Formula & Space group & System & lab value & Method & Remark & Result \\
\hline
Hf₂W & C2/m & - & - & r2SCAN meta-GGA & - & density of states within about 0.2 eV of the Fermi energy 1.172 states/eV per atom; isotropic shear modulus μ (Hill approximation) 61.06 GPa; E_VRH 159.9 GPa; Hill-averaged Poisson ratio 0.310; speed of sound (longitudinal, polycrystalline) 3.831 km s⁻¹; v_t (polycrystal) 2.012 km s⁻¹ \\
HfV₃Si₂C₂ & P3m1 & - & - & HSE06 hybrid DFT & - & density of states within about 0.2 eV of the Fermi energy 0.351 states/eV per atom \\
InTi₂C & R3m & with the lattice vectors of MgTi₂C & - & DFT-LDA & - & density of states within about 0.2 eV of the Fermi energy 0.378 states/eV per atom; mean Fermi speed 3.724 10⁵ m/s \\
CrPb₂ & P6₄22 & - & - & GGA-PBEsol & doubtful & density of states within about 0.2 eV of the Fermi energy 0.624 states/eV per atom \\
WPtHg & P4/nmm & - & - & GGA-PBEsol & - & density of states within about 0.2 eV of the Fermi energy 0.470 states/eV per atom \\
Ag₂NiSn & P4/mmm & with the lattice vectors of Cu₂NiSn & - & MS-B86bl & - & density of states within about 0.2 eV of the Fermi energy 0.377 states/eV per atom; mean Fermi speed 8.124 10⁵ m/s; largest atomic spin magnetic moment 0.000 μ_B \\
Fe3Ga & Immm & - & Fe3Ga (Fm-3m): ordered moment 2.5 μB (for Fe) & HSE06 hybrid DFT & - & density of states within about 0.2 eV of the Fermi energy 0.356 states/eV per atom; DOS spin polarization near E_F -36.48 %; largest atomic spin magnetic moment 3.136 μ_B \\
CaYGe2 & Amm2 & on the lattice of CaYSi2 & - & r2SCAN meta-GGA & - & density of states within about 0.2 eV of the Fermi energy 0.502 states/eV per atom; mean Fermi speed 3.910 10⁵ m/s; direction-averaged ω_p 3.394 eV; ρ_0λ averaged over transport directions 19.95 10⁻¹⁶ Ω m² \\
NiAl₄Ga & P4/mmm & with the lattice vectors of NiAl₄Si & - & DFT-LDA & - & density of states within about 0.2 eV of the Fermi energy 0.249 states/eV per atom \\
LaOs2B2 & Fddd & - & - & r2SCAN meta-GGA & - & density of states within about 0.2 eV of the Fermi energy 0.352 states/eV per atom \\
SnSiC3 & R-3m & on the lattice of GeSiC3 & - & HSE06 hybrid DFT & - & density of states within about 0.2 eV of the Fermi energy 0.089 states/eV per atom \\
NbMo₂ & Fmmm & - & - & DFT-LDA & - & density of states within about 0.2 eV of the Fermi energy 0.527 states/eV per atom; mean Fermi speed 8.227 10⁵ m/s \\
2H-NbS₂ & - & ε_biax = +2.4% in the (0001) plane, all other strains zero & - & r2SCAN+rVV10 & - & density of states within about 0.2 eV of the Fermi energy 1.000 states/eV per atom; strain energy E_s 17.25 meV per atom; mean in-plane stress σ_∥ (positive = tensile) 5.534 GPa \\
AgPdIn₂Bi₂ & F222 & - & - & r2SCAN meta-GGA & - & density of states within about 0.2 eV of the Fermi energy 0.408 states/eV per atom \\
InZrPd2 & P4/mmm & - & - & GGA-PBEsol & - & density of states within about 0.2 eV of the Fermi energy 0.611 states/eV per atom; mean Fermi speed 3.761 10⁵ m/s; direction-averaged ω_p 3.954 eV; intraband plasma frequency ω_p (E ∥ ab) 4.301 eV; Drude plasma frequency for light polarized along c 3.148 eV; ρ_0λ averaged over transport directions 15.22 10⁻¹⁶ Ω m² \\
Zr2O & P-3m1 & - & - & r2SCAN meta-GGA & - & density of states within about 0.2 eV of the Fermi energy 0.281 states/eV per atom; mean Fermi speed 5.897 10⁵ m/s \\
SrAg₅ & P6/mmm & (112̄0)-plane biaxial strain: -1.5% & - & optB88-vdW & - & density of states within about 0.2 eV of the Fermi energy 0.413 states/eV per atom; strain energy E_s 2.936 meV per atom; mean in-plane stress σ_∥ (positive = tensile) -1.417 GPa \\
Ag3Sb & Pmmn & +0.75% biaxial strain in the (010) plane & - & HSE06 hybrid DFT & - & density of states within about 0.2 eV of the Fermi energy 0.140 states/eV per atom; strain energy E_s 0.788 meV per atom; mean in-plane stress σ_∥ (positive = tensile) 0.753 GPa \\
MoPt & Pmma & - & - & GGA-PBEsol & - & density of states within about 0.2 eV of the Fermi energy 0.737 states/eV per atom; mean Fermi speed 3.722 10⁵ m/s \\
CaYCu₄ & F4̄3m & - & - & HSE06 hybrid DFT & - & density of states within about 0.2 eV of the Fermi energy 0.431 states/eV per atom \\
Ga₃BP₃Sb & P3m1 & - & - & HSE06 hybrid DFT & - & density of states within about 0.2 eV of the Fermi energy 0.110 states/eV per atom; isotropic shear modulus μ (Hill approximation) 35.49 GPa; E_VRH 93.02 GPa; c11 119.4 GPa; c12 65.12 GPa; c13 40.87 GPa \\
MgYZn₂Hg & I4̄m2 & - & - & vdW-DF-C09 & - & density of states within about 0.2 eV of the Fermi energy 0.536 states/eV per atom \\
SrNi₂Si₂ & I4/mmm & (001)-plane biaxial strain: -3.6% & - & r2SCAN meta-GGA & - & density of states within about 0.2 eV of the Fermi energy 0.556 states/eV per atom; strain energy E_s 23.79 meV per atom; mean in-plane stress σ_∥ (positive = tensile) -6.016 GPa \\
Sc₂CdSi₂ & P4/mbm & - & - & SCAN & - & density of states within about 0.2 eV of the Fermi energy 0.321 states/eV per atom \\
YGe3 & Cmcm & -1% uniaxial strain along [010] & - & r2SCAN meta-GGA & - & density of states within about 0.2 eV of the Fermi energy 0.299 states/eV per atom; strain energy E_s 0.861 meV per atom; axial stress under uniaxial loading (tensile positive) -1.347 GPa \\
MgHfZnGa & Pmmm & (010)-plane biaxial strain: +2.25% & - & mBEEF & - & density of states within about 0.2 eV of the Fermi energy 0.340 states/eV per atom; mean Fermi speed 6.338 10⁵ m/s; strain energy E_s 9.646 meV per atom; mean in-plane stress σ_∥ (positive = tensile) 3.508 GPa \\
WPt₃ & P6₃/mmc & - & - & DFT-LDA & - & density of states within about 0.2 eV of the Fermi energy 0.583 states/eV per atom \\
HfZrMoTe₆ & P3m1 & - & - & DFT-LDA & - & density of states within about 0.2 eV of the Fermi energy 0.404 states/eV per atom \\
Y4AsBiSb2 & Cmmm & -1.2% biaxial strain in the (001) plane & - & r2SCAN meta-GGA & - & density of states within about 0.2 eV of the Fermi energy 0.118 states/eV per atom; strain energy E_s 3.615 meV per atom; mean in-plane stress σ_∥ (positive = tensile) -1.667 GPa \\
V6AlZn & Amm2 & on the lattice of V6AlSn & - & r2SCAN meta-GGA & - & density of states within about 0.2 eV of the Fermi energy 0.950 states/eV per atom \\
Hf₃Ru₂Pd & P4/mmm & - & - & HISS+SOC & - & density of states within about 0.2 eV of the Fermi energy 0.445 states/eV per atom \\
Ti2ZnN & P63/mmc & +1% biaxial strain in the (0001) plane & - & AM05 & - & density of states within about 0.2 eV of the Fermi energy 0.501 states/eV per atom; strain energy E_s 2.279 meV per atom; mean in-plane stress σ_∥ (positive = tensile) 3.256 GPa \\